Q: What does PET-OMat-S (machine-learned potential) give for Mn6 Sc1 Si3 Sn3 [P-6m2] (-1.2% biaxial strain in the (0001) plane)?
A: The average volume per atom is 15 Å^3/atom.

Task: estimate the HSE result for Ni1 O6 Sr2 Te1 [P4/mcc] (remark: not the ground state).
Answer: net magnetization 0.2 Bohr magnetons per atom

Task: estimate the r²SCAN result for Ge1 O6 Si2 [C2] (+2.4% biaxial strain in the (001) plane, other dimensions held) (remark: doubtful).
Answer: hole effective mass (harmonic mean over directions) 3.251 m_0

Task: estimate the DFT-LDA result for Cd1 S3 Se3 Zn5 [Cm] (+3% biaxial strain in the (100) plane, other dimensions held).
Answer: average electron effective mass 0.11 m_0

As measured, SnO2 (phase not stated) has a band gap of 3.6 eV (macroscopic bulk).
Q: What does HSE06@PBE give for anatase-type SnO2?
A: The calculated bandgap is 3.3 eV.

Q: What does GGA-PBEsol give for wurtzite InN (+0.75% shear strain between [11-20] and [0001])?
A: The ⟨dNN⟩ is 2.155 Å, the shortest In–neighbor distance in the first coordination shell is 2.155 Å and the maximum distance from In to its first-shell neighbors is 2.165 Å.

Q: What does MACE-MPA-0 (machine-learned potential) give for In3 N2 Sb1 [I-4m2] (remark: without LO-TO splitting)?
A: The top zone-centre optical mode is 418 1/cm.

Q: What does r²SCAN give for Cs1 Fe1 Mo2 O8 [P-3m1]?
A: The average volume per atom is 19 Å^3/atom.

Q: What does GGA-PBEsol give for Ti2AgCu3 [P3m1]?
A: The N(E) within ~0.2 eV of EF is 0.822 states/eV per atom.

Q: What does HSE06@PBE give for a sheet of SnGeSSe (-1% uniaxial strain along a shortest lattice vector)?
A: The electron affinity χ is 3.6 eV.

Experimentally, GaAs (F-43m) has a volume of 22.59 Å³/atom (diffraction).
Q: What does PET-OMAD-S (machine-learned potential) give for zincblende GaAs [F-43m]?
A: The average volume per atom is 23 Å^3/atom.

Task: estimate the PET-OMat-S (machine-learned potential) result for Bi2 Fe1 O6 Ru1 [R3].
Answer: lowest zone-centre optic mode frequency (negative when imaginary) 83.96 1/cm

Task: estimate the GGA-PBE result for Al1 In1 [P4/mmm] (+4.5% uniaxial strain along [001]).
Answer: lowest zone-centre optic mode frequency (negative when imaginary) 84.66 1/cm

Task: estimate the PET-OMAD-S (machine-learned potential) result for B6N5As [P-62m] (remark: doubtful: it includes the strain energy of another functional's geometry).
Answer: formation energy from the elements -0.7 eV per atom

Q: What does GGA-PBEsol give for Mg5 Pb1 S3 Se3 [Cm]?
A: The average volume per atom is 26 Å^3/atom.

Q: What does PBE+D3(BJ) give for Bi1 C2 Ta1 [P3m1]?
A: The formation energy from the elements is 0.8 eV per atom.